PET-OMat-S+D3(BJ) (machine-learned potential) run on Tl2RbKO2 (space group Cm), -0.8% (010) biaxial strain finished: mean atomic volume = 24 Å³/atom
LAK run on L10 FeNi (space group P4/mmm), +1.5% (110) biaxial strain, out-of-plane dimension fixed finished: average DOS within approximately ±0.2 eV of the Fermi level = 0.707 states/eV per atom, average vF = 4.309 10⁵ m/s, spin polarization near the Fermi level = -66.82 %, maximum local spin moment = 3.116 μB, strain energy Es = 5.601 meV/atom, average in-plane normal stress (+ tensile, − compressive) = 5.048 GPa; vs lab value: unstrained FeNi (alloy, Fm-3m): ordered moment = 2.6 μB (for Fe, neutron diffuse scattering)